Calculated properties

trigonal Cs₃ClBr₂ (P3̄m1), neutral Cs vacancy (next to 3 Br and 3 Cl), 24-atom supercell, referenced to the pure elements / r2SCAN+D3(BJ) / E_form 5.6 eV
orthorhombic Nb₅Ru₆Pt (Immm), (001) surface plane, 6.3 Å thick film / hybrid DFT (HSE06) / work function 4.7 eV
monoclinic Ti₂CSn (C2/m) / PET-MAD-S 1.6 (machine-learned potential) / isotropic shear modulus μ (Hill approximation) 74.89 GPa / VRH-averaged elastic modulus E 184.5 GPa / C11 223.9 GPa / C12 72.50 GPa / C13 57.55 GPa / C33 209.4 GPa [experiment: Ti2CSn (P63/mmc): shear modulus 83.9 GPa, Young's modulus 207.4 GPa]
monoclinic Pb₅Cd₂Se₂Te₅ (Cm), substitutional Sb impurity at the Te site (site 2 of 5), on 1 of 15 sublattice sites / DFT (PBEsol) / energy of substitution 1.2 eV
tetragonal Au₂AgIn₂Sn (P4̄m2), substitutional Ge impurity at the Sn site, on 1 of 4 sublattice sites / DFT (r2SCAN) / DOS within ~0.4 eV of E_F 0.343 states/eV per atom
tetragonal Pt₄Pd₄Zn (I4/mmm) / DFT (PBEsol) / wavenumber of the lowest-lying optical phonon at the Brillouin zone centre (negative if imaginary) 96.32 cm⁻¹
MgCu6Al (P-6m2), Hg substituting for Al, 1 in 6 / DFT (r2SCAN) / energy of substitution 1.3 eV
LaScNiP2 (P63mc), (10-10) surface, 13.8 Å film / DFT (r2SCAN) / surface energy σ 1.9 J/m²
tetragonal Y₅AuTe₄ (I4/m), (001) surface plane, 9.1 Å thick film / r2SCAN+SOC / work function 3.1 eV
tetragonal Zr₅GaIn₂ (I4/mcm) / DFT (PBEsol) / E_f -0.4 eV per atom
orthorhombic CsPbIBr₂ (Cmc2₁) / DFT (r2SCAN) / average bond length from Br to its 2 closest atoms 3.068 Å
LiNbO3-type ZnSnO₃, substitutional Te impurity at the Sn site, on 1 of 8 sublattice sites / DFT (r2SCAN) / energy of substitution 3.5 eV
LuF3 (Pm-3m), Hf substituting for Lu, 1 in 8 / DFT (r2SCAN) (remark: doubtful) / total magnetic moment per cell 0.926 Bohr magnetons
InGaO3 (P61) / DFT (r2SCAN) / median photon energy of the optical transitions 9.078 eV
triclinic Sr₂Te₃Se (P1) / DFT (r2SCAN) / atomic volume 35 Å³/atom
CuPtSb (Cmce), (001) surface, 12.9 Å film / DFT (r2SCAN) / surface energy σ 1.3 J/m²